Cd3Zn3S4Te2 (#156) by OFR2 → ΔH_f -0.66 eV/atom
MgYNO (P4/mmm) by DFT (LDA) → G_H 122.5 GPa, isotropic Young's modulus in the Voigt–Reuss–Hill (VRH) scheme 295.9 GPa, C11 308.7 GPa, C12 76.38 GPa, C13 93.04 GPa
Al2In2NAsSb2 (#42) by DFT-r2SCAN → lowest zone-centre optic mode frequency (negative when imaginary) 61.22 cm^-1
CaRh2GaSi (calcium rhodium gallium silicide) (#107), at 15 GPa by PET-OMat-S (machine-learned potential) (remark: without LO-TO splitting) → highest Γ-point phonon frequency 420 cm^-1
YCuMnGe2 (I-4m2), +1.5% uniaxial strain along [110], other dimensions held by DFT-PBEsol (remark: without LO-TO splitting) → highest Γ-point phonon frequency 266 cm^-1
SrPb2S3 (strontium lead sulfide) (#164) by AM05 → electron effective mass m* 0.24 m_0
K2LiInBr2Cl4 (#1) by PBEsol+D3(BJ) → calculated bandgap 3.21 eV
InGa2Al2N5 (indium gallium aluminum nitride) (#160) by PET-OMat-S (machine-learned potential) → bulk modulus B_0 162 GPa
8H-zinc sulfide, +0.8% biaxial strain in the (11-20) plane by DFT-PBEsol → lowest zone-centre optic mode frequency (negative when imaginary) 33.11 cm^-1, average ε_∞ 6.085, long-wavelength refractive index n_∞ averaged over polarisation directions 2.467; vs observed: unstrained ZnS (phase not stated): refractive index 2.3 (approximate); unstrained ZnS (zinc blende, F-43m): electronic permittivity 5.1
Ba2AuO2F (#166) by DFT-PBEsol → C33 43.15 GPa, C44 11.14 GPa, isotropic Poisson ratio (VRH) 0.392, longitudinal sound velocity v_l (polycrystalline) 3.064 km s⁻¹, S-wave velocity of the polycrystalline material 1.290 km s⁻¹, θ_D from the mean sound velocity 155.3 K
BaSrMgTe3 (barium strontium magnesium telluride) (#63), on the lattice of BaCaMgTe3 by DD-PBE0 → calculated minimum direct band gap 2.530 eV
intermetallic TiMoPtAl5 (#25) by WC → calculated bandgap 0.00 eV
CsBaAs (P4/nmm) by HSEsol → calculated minimum direct band gap 1.317 eV
KAg3ZrSe4 (potassium silver zirconium selenide) (#215), +1.6% uniaxial strain along [110] by DFT-PBEsol (remark: without LO-TO splitting) → highest Γ-point phonon frequency 289 cm^-1
intermetallic CaLiBi (#139) by PET-OMAD-S (machine-learned potential) (remark: without LO-TO splitting) → highest Γ-point phonon frequency 289 cm^-1
intermetallic Ti5Ru (#65) by SG4 → ΔH_f -0.25 eV/atom
Mg3BeN2O (P4/mmm) by TASK (remark: doubtful) → orientationally averaged effective hole mass (harmonic average) 1.184 m_0
KSrRhF6 (potassium strontium rhodium fluoride) (#149), +1.5% biaxial strain in the (11-20) plane by DFT-r2SCAN → lowest zone-centre optic mode frequency (negative when imaginary) -52.66 cm^-1, average ε_∞ 2.270, long-wavelength refractive index n_∞ averaged over polarisation directions 1.507
K2CaZnF6 (potassium calcium zinc fluoride) (#225) by DFT-PBEsol → G_H 26.62 GPa, isotropic Young's modulus in the Voigt–Reuss–Hill (VRH) scheme 70.22 GPa, C11 120.9 GPa, C12 36.53 GPa, C44 19.39 GPa
ordered CdS0.25Se0.75 (#31), at 1.5 GPa by DFT-HSE06 → longest Cd–neighbour distance in the first coordination sphere 2.640 Å, relative volume change -2.664 %
Li3TaSe3S (#8) by DFT-HSE06 → lowest zone-centre optic mode frequency (negative when imaginary) 62.51 cm^-1
AgC2N3 (silver dicyanamide) (#62), +1% biaxial strain in the (001) plane by DFT-r2SCAN → atomic volume 14.8 Å3/atom; vs observed: unstrained AgC2N3 (Pnma): volume 14.53 Å³/atom (diffraction)
BaLaNaS3 (barium lanthanum sodium sulfide) (#63) by DFT-PBEsol → electron effective mass m* 0.62 m_0
As2S2Se (R-3m) by rVV10 → lowest zone-centre optic mode frequency (negative when imaginary) -79.79 cm^-1
W4V2CN (#164), on the lattice of Ti4V2CN by DFT-HSE06 → calculated bandgap 0.00 eV
Ta2O5 (Pmmn), +1.5% uniaxial strain along [010] by PET-OMAD-S (machine-learned potential) (remark: doubtful) → E(ε) − E(0) 2.334 meV/atom, tension-positive uniaxial stress 3.666 GPa
intermetallic BaCoIn3 (#221) by DFT-HSE06 → bulk modulus B_0 59 GPa
CdZn3SSe3 (#156), on the lattice of MgZn3SSe3 by DFT-HSE06 → calculated minimum direct band gap 1.993 eV
PdPt2Sb2 (R-3m), -2% uniaxial strain along [1-100] by DFT-PBEsol (remark: without LO-TO splitting) → highest Γ-point phonon frequency 187 cm^-1
InGa4P2As3 (I-4m2) by MACE-MPA-0 (machine-learned potential) → G_H 34.50 GPa, isotropic Young's modulus in the Voigt–Reuss–Hill (VRH) scheme 88.43 GPa, C11 121.0 GPa, C12 29.49 GPa, C13 52.92 GPa, C33 94.01 GPa
trigonal barium disilicide (#164), +2.4% uniaxial strain along [0001] by DFT-r2SCAN → a 4.042 Å, cell parameter along the c axis 5.507 Å, mass per unit volume 4.124 g/cc, average nearest-neighbor distance 2.743 Å, d_min(Ba–first shell) 3.338 Å, longest Ba–neighbour distance in the first coordination sphere 3.338 Å; vs observed: BaSi2 (high-pressure form, EuGe2 type, P-3m1): density 4.26 g/cm³; unstrained BaSi2 (P-3m1): a = 4.065, c = 5.347 Å (polycrystal, powder XRD)
ordered MgS0.8Te0.2 (#119), +1% biaxial strain in the (001) plane by DFT (LDA) → E(ε) − E(0) 0.473 meV/atom, mean in-plane stress σ_∥ (positive = tensile) 0.410 GPa